At the SevenNet-0 (machine-learned potential) level, In3GaP2Sb2 in R3m (+1.2% biaxial strain in the (0001) plane) shows a volume of 30.0 Å³/atom.

At the GW (G0W0 from HSE06) level, Br4 Rb2 Zn1 in I4/mmm shows a theoretical band gap of 5.01 eV.

According to PBEsol, CuAl2-type In2Cu (remark: without LO-TO splitting) has a highest zone-center phonon frequency of 173 cm-1.

At the r2SCAN level, NaF2H in P63/mmc shows a formation energy of -2.39 eV/atom. Measurements on NaF2H (trigonal, R-3m) find a formation enthalpy of -922 kJ/mol (298 K).

At the PBEsol level, CdSc2S4 in P-42m (on the lattice of CdAl2S4) shows a lowest optical phonon at the zone centre (negative if imaginary) of 35.35 cm⁻¹, a mean electronic relative permittivity of 6.649, a long-wavelength refractive index (mean over directions) of 2.579 and a birefringence (extraordinary less ordinary index) of -0.006.

At the PBEsol level, Hf1 O3 Sr1 in C2/m shows a static dielectric constant of 12.8. As measured, Hf1 O3 Sr1 (orthorhombic perovskite, Pnma) has a static permittivity of 26.2 (300 K, parallel-plate capacitance).

According to HSE06, BaZnOPo in P63mc has a theoretical smallest direct gap of 1.826 eV.

At the PBEsol level, Ca1 N2 Ta1 in R-3m shows a density of states within about 0.2 eV of the Fermi level of 0.316 states/eV per atom, a mean Fermi velocity of 6.061 10⁵ m/s, a shear modulus (Hill average) of 157.1 GPa, a Young's modulus (Hill average) of 378.8 GPa, an elastic constant C11 of 437.0 GPa and an elastic constant C12 of 100.6 GPa.

At the HSE03 level, Ag2 Al3 Sc1 in P6/mmm (on the lattice of ScCu2Al3) shows a density of states within about 0.2 eV of the Fermi level of 0.237 states/eV per atom.

According to HSE06, P2 Y1 Zr1 in P4/mmm has a theoretical band gap of 0.00 eV.

According to mBEEF, Mg3 Se4 Zn1 in R-3m has a hole mass (harmonic mean over directions) of 0.641 m_e.

According to r2SCAN+D3(BJ), H1 O1 Sc1 Se1 in P2_1/m has a mean electronic relative permittivity of 6.324 and a long-wavelength refractive index (mean over directions) of 2.515.